Calculated properties

- trigonal Al3AsSb2 (P3m1, trigonal): Hartree-Fock calculated band gap 6.3 eV
- MgScRhSn (F-43m): hybrid DFT (HSE06) density of states within about 0.2 eV of the Fermi level 0.422 states/eV per atom
- orthorhombic Ta2V2CN3 (Pmm2, orthorhombic): AM05 (remark: doubtful: it includes the strain energy of another functional's geometry) formation energy -1.0 eV/atom
- cubic K6OTe2 (Fm-3m, cubic): hybrid DFT (HSE06) calculated band gap 2.1 eV
- orthorhombic BeZn4SeTe4 (Imm2, orthorhombic), +1.5% biaxial strain in the (001) plane: DD-r2SCANH+SOC calculated band gap 2.4 eV
- monoclinic Cd2Hg2SeS3 (C2, monoclinic): DFT (PBEsol) shear modulus (Hill average) 16.06 GPa, Young's modulus (Hill average) 44.14 GPa, highest zone-centre vibration of the computed cell 278.4 cm⁻¹, energy of mixing from CdHgSe2 and CdHgS2 in the I-42d structure 2.901 meV/atom, Poisson's ratio (Hill average) 0.374, longitudinal speed of sound in a polycrystal 3.520 km/s
- tetragonal TaPd2Ni (P4/mmm, tetragonal): vdW-DF2 (remark: without LO-TO splitting) highest zone-center phonon 190 cm-1
- Ba3SrGe2S8 (Pm): DFT (r2SCAN) (remark: doubtful) electron effective mass 0.74 m_e
- tetragonal Zn2SbBr (P-4m2, tetragonal): PET-OMAD-S (machine-learned potential) volume 27 Å³/atom
- CdZnSSe (P-4m2), on the lattice of MgZnSSe: DFT (r2SCAN) (remark: without LO-TO splitting) highest zone-center phonon 315 cm-1
- orthorhombic Ti2RuMoN2 (Imm2, orthorhombic): DFT (r2SCAN) resistivity at 300 K 39 μΩ cm
- orthorhombic In3AlP3As (Amm2, orthorhombic), +2.4% biaxial strain in the (010) plane, other dimensions held: r2SCAN+D3(BJ)-ATM (remark: doubtful) static dielectric constant 13
- rhombohedral barium bismuthate, +1.6% uniaxial strain along [0001], other dimensions held: DFT (PBEsol) (remark: doubtful: the gap is so narrow that the bands may be crossed or inverted) calculated band gap 0.1 eV
- hexagonal TiSiC2 (P63mc, hexagonal): PBEsol+DMFT largest lasting moment of a d shell in the paramagnet 0.000 μB, largest instantaneous moment of a d shell 1.459 μB
- orthorhombic CaZnGa2 (Cmcm, orthorhombic): DFT (r2SCAN) density of states within about 0.2 eV of the Fermi level 0.331 states/eV per atom
- orthorhombic CoCu7 (Fmmm, orthorhombic): BEEF-vdW magnetic moment 0.0 μB/atom
- tetragonal Zr3TiAg2Cu2 (I4mm, tetragonal): BEEF-vdW formation energy -0.1 eV/atom
- CdI2-type silicon disulfide, +1% uniaxial strain along [11-20], other dimensions held: rVV10 (remark: without LO-TO splitting) highest zone-center phonon 537 cm-1 [experimental value: unstrained SiS2 (bulk chain structure of edge-sharing tetrahedra, Ibam): highest zone-centre phonon = 630 cm⁻¹ (Raman)]
- tetragonal La5PdSn2 (I4/mmm, tetragonal): LAK calculated band gap 0.0 eV
- tetragonal Ti3Mo2Zn (P4/mmm, tetragonal): DFT (LDA) formation energy -0.2 eV/atom
- orthorhombic CsIn2 (Imma, orthorhombic): hybrid DFT (HSE06) density of states within about 0.2 eV of the Fermi level 0.699 states/eV per atom
- monoclinic GaAl5P5As (Cm, monoclinic), +2% biaxial strain in the (001) plane, other dimensions held: DFT (PBEsol) (remark: without LO-TO splitting) highest zone-center phonon 422 cm-1
- rhombohedral tellurium trioxide (R-3c, rhombohedral): hybrid DFT (HSE06) calculated smallest direct gap 3.015 eV
- cubic LuAg2Al (Fm-3m, cubic): DFT (PBEsol) resistivity at 300 K 20 μΩ cm